Calculated properties

Crystal; Symmetry; Theory; Result; measured
SnO; Pca21; HSE; computed bandgap energy 2.4 eV; SnO (P4/nmm): band gap 0.7 eV (indirect, approximate)
orthorhombic barium orthotitanate (Ba2TiO4); Fddd; r²SCAN; formation energy from the elements -3.3 eV per atom; Ba2TiO4 (P21/c): formation enthalpy -2243 kJ/mol
orthorhombic lutetium bismuth selenide (LuBiSe3); Cmc21; r²SCAN+rVV10; magnetic moment per atom 0.0 μB per atom; -
cubic thallium barium bismuth oxide (TlBa2BiO6); Fm-3m; r²SCAN; bulk modulus B_0 120 GPa; -
cubic magnesium mercury molybdenum oxide (MgHgMoO4); F-43m; r²SCAN; volume 22 Å^3/atom; -
Y2FeIr3; R-3m; r²SCAN; formation energy from the elements -0.8 eV per atom; -
RhNbO4; Imma; r²SCAN; magnetic moment per atom 0.0 μB per atom; -
rhombohedral lithium yttrium selenide (LiYSe2); R-3m; HSE; computed direct gap E_g^dir 3.66 eV; -
tetragonal beryllium manganese fluoride (BeMnF4); I41/amd; r²SCAN+U; "theoretical density 3.60 g/cm3; formation energy ΔE_cp relative to the most competing phases -3 meV atom⁻¹"; -
tetragonal magnesium cyanamide (MgCN2); P42/mmc; GGA-PBE; computed direct gap E_g^dir 3.43 eV; -
RaHgSe2; Pmc21; HSE; computed direct gap E_g^dir 1.57 eV; -
triclinic potassium sodium aluminum telluride (K4NaAl5Te10); P1; HSEsol; computed bandgap energy 3.0 eV; -
rhombohedral iron rhodium oxide (FeRhO3); R3c; r²SCAN+U; computed direct gap E_g^dir 1.61 eV; -
triclinic TlSr2PoO6; P-1; r²SCAN; volume 15 Å^3/atom; -
monoclinic magnesium niobium fluoride (Mg2Nb3F15); P2/m; r²SCAN; volume 17 Å^3/atom; -
cubic barium cerium oxide (BaCe2O4); Fd-3m; r²SCAN; magnetic moment per atom 0.3 μB per atom; -